Calculated properties

Formula; Space group; System; expt.; Method; Remark; Result
Au₂Co₇Sn₃; #156; -; -; PET-OMat-S (machine-learned potential); -; volume 14.8 Å³ per atom
RhCuAl₂; #123; +2% isotropic strain within the (001) plane; -; PBE; -; volume 13.7 Å³ per atom
SrZrSi₂; #38; -; -; LDA+SOC; doubtful: it includes the strain energy of another functional's geometry; E_f -0.50 eV per atom
zinc-blende InP; F-43m; +3.6% shear strain between [110] and [001]; InP (F-43m): highest zone-centre phonon = 304 cm⁻¹ (at room temperature, by Raman scattering, on a single crystal); PBEsol; without LO-TO splitting; top zone-centre optical mode 301 1/cm
VWS₄; #164; -; -; PBE+D3(BJ); -; "N(E) within ~0.4 eV of EF 0.273 states/eV per atom; spin polarization near the Fermi level -18.09 %; largest single-site spin moment (m_max) 0.718 Bohr magnetons"
Pb2LaTaO6; R-3; -; -; MACE-MPA-0+D3(BJ) (machine-learned potential); -; lowest ω_opt(Γ) (< 0 if imaginary) 19.01 1/cm
Cd₂STe; #115; +0.5% isotropic strain within the (110) plane; -; HSE06@PBE; -; calculated minimum direct energy gap 1.106 eV
Hf₆CN₅; #164; +0.5% strain applied along the [11̄00] axis; -; r²SCAN; -; "lattice parameter a 3.220 angstrom; c-axis length 15.65 angstrom; theoretical density 13.66 g cm⁻³; mean NN distance 2.256 angstrom; shortest Hf–X distance (X in the first shell) 2.248 angstrom; longest Hf bond length in the first coordination shell 2.317 angstrom"
24R-SiC; R3m; +3.6% shear strain between [0001] and [1-100]; -; MEAM (force field); -; "energy difference ΔE with respect to the unstrained lattice 4.831 meV per atom; shearing stress 4.196 GPa"
NaLiNb2O6; R32; -; -; PBE; -; "lattice parameter a 5.399 angstrom; c-axis length 13.75 angstrom; theoretical density 4.474 g cm⁻³; mean NN distance 2.037 angstrom"
MgPb₃S₂Se₂; #8; -; -; PET-OMAD-S (machine-learned potential); -; E_f -0.72 eV per atom
V2TaNbO8; C2/m; -; -; PBE; -; E_f -2.55 eV per atom
Mg₅ZnO₆; #65; -; -; PBEsol; -; electron effective mass 0.32 mₑ
potassium dichloroargentate(I); #164; -; -; PW91; -; elastic-constant Debye temperature TD 157.2 K
cubic lutetium dihydride; -; -; volume = 10.62 Å³/atom (diffraction); optB88-vdW; -; volume 10.4 Å³ per atom
TlO₄F; #216; -; -; r²SCAN; -; N(E) within ~0.2 eV of EF 2.205 states/eV per atom
MnZnS₂; #8; biaxially strained by +1.5% in the (010) plane, cell otherwise fixed; -; PET-OMat-S (machine-learned potential); -; "energy difference ΔE with respect to the unstrained lattice 4.194 meV per atom; average in-plane normal stress (+ tensile, − compressive) 2.054 GPa"
Zr₂CN; #12; -; -; PET-MAD-S 1.6 (machine-learned potential); -; volume 12.6 Å³ per atom
copper monoxide; #64; -; -; r²SCAN; doubtful; N(E) within ~0.2 eV of EF 0.770 states/eV per atom
BAlAsSb; P3m1; -; -; PET-MAD-S 1.6 (machine-learned potential); -; "G_Hill 52.36 GPa; E_Hill 128.2 GPa; C11 154.5 GPa; C12 43.17 GPa; C13 26.06 GPa; C33 199.6 GPa"
Fe₄C₂AsCl; #187; -; -; r²SCAN; -; net spin moment 0.87 μB per atom
Mn2NiO3; P-3m1; -; -; PBE; -; E_f -1.08 eV per atom
indium(II) sulfide; #140; +0.75% strain applied along the [110] axis; -; PBEsol; -; "energy difference ΔE with respect to the unstrained lattice 0.119 meV per atom; uniaxial tensile stress (negative in compression) 0.254 GPa"
BaMoP2O8; C2/m; +0.8% biaxial strain in the (001) plane; -; PBEsol; doubtful; "N(E) within ~0.4 eV of EF 0.240 states/eV per atom; spin polarization near the Fermi level 99.04 %"